Simulation summary

When tetragonal ordered Hf0.5Zr0.5O2 (P-4m2) is calculated with r²SCAN, the magnetic moment is 0.00 μB per atom.
When trigonal Mg2Hf3 (P-3m1) (face: (0 0 1)) is calculated with PET-OMat, on slabs that it relaxed and DFT didn't, the mean surface energy of the equilibrium shape, from slabs that a learned potential alone relaxed is 1.04 J/m², the share of the equilibrium shape on its main form of face, from slabs that a learned potential alone relaxed is 39 %, the flatness of the equilibrium shape, from slabs that a learned potential alone relaxed is 1.69, the elongation of the equilibrium shape, from slabs that a learned potential alone relaxed is 1, the sphericity of the equilibrium shape, from slabs that a learned potential alone relaxed is 0.89 and the share of the equilibrium shape on {001}, from slabs that a learned potential alone relaxed is 39 %.
When tetragonal TlHF2 (I4/mcm) is calculated with r2SCAN+rVV10, the formation energy is -1.84 eV per atom.
We ran B3LYP-D3(BJ) on (HF)2(HCl)(HBr)(H2S) and found that its largest H-F stretch is 4.28 pm.
We ran VASP (PBEsol) on H in Cu with 150 ppm Sc at 130 °C and found that its migration barrier is 0.410 eV, its trap's binding energy is 0.0670 eV, its log10 of the apparent D in m²/s is -11.46 and its log10 of the permeability in mol/(m s Pa^½) is -15.18.
We ran r2SCAN+rVV10 on monoclinic Cs3ScICl5 (C2/c) and found that its hole self-trapping energy is 0.97 eV and its depth of the self-trapped hole's level is 2.14 eV.
We ran r2SCAN+rVV10 on the (111) surface plane of cubic ScTiRu2 (Fm-3m) and found that its surface energy is 2.87 J/m².
When monoclinic K3MoO4(OH) (Cc) is calculated with HSE06, the computed band gap is 4.92 eV.
When Si: silicon with 1 B and 2 Sb added, and 2 Si removed, structure b99924 is calculated with our DFT code (PBEsol), the energy from the start is -0.39 eV.
When Lu2S3 (Pnma) is calculated with HSE06, the computed least direct gap is 1.48 eV.
When the (0001) surface plane of rhombohedral Zn2P2Se6 (R-3) (against: water) is calculated with r2SCAN+rVV10, the semilocal ionisation energy is 5.74 eV and the semilocal electron affinity is 3.92 eV.
When the NV⁻ center in diamond under (−0.5, −0.5, 0)% strain is calculated with ΔSCF r2SCAN with transition dipole from the orbitals, the radiative lifetime is 19.3 ns.
We ran r²SCAN on CsAlSiO4 (F-43m) and found that its hole self-trapping energy is 0.50 eV and its depth of the self-trapped hole's level is 1.44 eV.
We ran r2SCAN+rVV10 on trigonal LiSbTeO6 (P312) and found that its magnetic moment is 0.00 μB per atom.
When the (111) surface of AcInTe2 (Fm-3m) is calculated with r2SCAN+rVV10, the surface energy is 0.46 J/m².
When RuSi37 (R3) is calculated with r²SCAN, the shear modulus is 66 GPa and the Young's modulus is 162 GPa.
We ran r2SCAN+rVV10 on hexagonal RbSb4O6I (P6/mmm) and found that its volume is 22.5 Å³ per atom.
When tetragonal Ac2PoO2 (I4/mmm) is calculated with r2SCAN+rVV10, the bulk modulus is 66 GPa, the shear modulus is 36 GPa and the Young's modulus is 90 GPa.
We ran VASP (PBEsol with hybrid band edges) on Cu2O doped to 10^18.3 cm⁻³ with sodium, grown at 1000 °C in 10^−2 bar of hydrogen with the anion chemical potential a fraction 1 of the way from the anion-poor to the anion-rich limit, and subsequently annealed at 775 °C (remark: hydrogen from H2 or its compound with the anion, whichever gives it the lower chemical potential) and found that its log10 of the compensating charge per cm³ is 19.6.
When cubic ZnInF3 (Pm-3m) is calculated with HSE06, the computed least direct gap is 3.95 eV.
When Heusler ScPd2Ga is calculated with PBE, the volume is 16.3 Å³ per atom. Experimentally, it has a volume of 15.97 Å³/atom (diffraction).
We ran r2SCAN+rVV10 on SrCl2·2H2O (C2/c) and found that its depth of the self-trapped hole's level is 2.95 eV and its hole self-trapping energy is 1.09 eV.
When eta-Hf3N2 is calculated with r²SCAN, the density is 13.50 g/cm³, the cohesive energy is 7.34 eV/atom and the states at Fermi level is 0.25 per eV per atom.
When Hf4IrTl (P4/mmm) is calculated with r²SCAN, the volume is 20.6 Å³ per atom.